Calculated properties

| formula | symmetry | system | theory | remark | electron affinity [eV] | experiment |
|---|---|---|---|---|---|---|
| magnesium cyanamide(11-20) | P6$_3$/mmc, no. 194 | 4.9 Å thick film | PBEsol | - | 2.17 | - |
| InO$_4$Ru(0 0 1) | P2/c, no. 13 | 5.2 Å thick film | r2SCAN | not the ground state | 5.47 | - |
| Fr2ScAgCl6 | Fm-3m | (110) surface, 7.3 Å film | HISS+SOC | - | 2.78 | - |
| HfMg$_2$O$_4$(1 1 0) | C2/m, no. 12 | 12.6 Å thick film | HSE06 | - | 1.92 | - |
| Bi$_6$Ca$_8$Sr(10-11) | R-3, no. 148 | 14.8 Å thick film | r2SCAN | - | 2.63 | - |
| CsH2I | Pmmn | (100) surface, 10.8 Å film | PBEsol | - | 1.22 | - |
| ordered ZnS$_{0.8}$Te$_{0.2}$(1 0 0) | I-4, no. 82 | 13.0 Å thick film | r2SCAN+D3(BJ) | - | 3.79 | - |
| lutetium orthovanadate(0 0 1) | P2/c, no. 13 | 5.1 Å thick film | HISS | - | 3.99 | - |
| BaH4O2Br2 | C2/c | (001) surface, 7.6 Å film | r2SCAN | - | 1.58 | - |
| ordered Mg$_{0.5}$Zn$_{0.5}$Te | - | (110)-oriented slab, thickness ~11 Å, Se replacing the outermost Te atoms | HISS | - | 3.36 | - |
| ordered SrSe$_{0.8}$Te$_{0.2}$(0 0 1) | I4/m, no. 87 | 6.3 Å thick film | HSEsol | - | 1.99 | - |
| O$_3$VZn(0 1 0) | Cmcm, no. 63 | 10.2 Å thick film | HSE06 | - | 3.85 | - |
| FLuO$_3$Se(0 1 0) | P2$_1$/m, no. 11 | 13.8 Å thick film | r2SCAN+rVV10 | doubtful: the cells may differ in a second way, such as a distortion that only some of them made, so their differences needn't come from the stated change | 2.61 | - |
| As1 Cu1 Ga2 Te2 | #119 | (100)-oriented surface, 8.3 Å slab | HSE12s | - | 3.88 | - |
| SnGe4S2Te3 | R3m | (11-20) surface, 4.1 Å film | r2SCAN | - | 3.90 | - |
| Al$_2$Ga$_2$PSb$_3$(0 1 0) | Cm, no. 8 | 6.3 Å thick film | r2SCAN | - | 4.85 | - |
| H$_6$PtRb$_2$(1 1 0) | Fm-3m, no. 225 | 8.9 Å thick film | rVV10 | - | 1.80 | - |
| Fr2Tl3I5 | C2/m | (010) surface, 10.1 Å film | PBEsol | - | 1.86 | - |
| wurtzite cadmium telluride(10-10) | P6$_3$mc, no. 186 | 4.0 Å thick film | r2SCAN+rVV10 | - | 3.44 | CdTe (F-43m): electron affinity = 4.28 eV |
| GeS | - | sheet | LDA | doubtful | 4.25 | - |
| SSeSnZn | - | freestanding sheet | r2SCAN | doubtful | 3.82 | - |
| CuHgInTe$_3$(0 1 0) | Cm, no. 8 | 6.7 Å thick film | PBEsol | - | 4.04 | - |
| Mg3N2 | R-3c | (11-20) surface, 10.8 Å film | PBEsol | - | 2.47 | - |
| GeSc$_2$Te$_4$(1 0 0) | I-4m2, no. 119 | 8.7 Å thick film | PBEsol | - | 4.21 | - |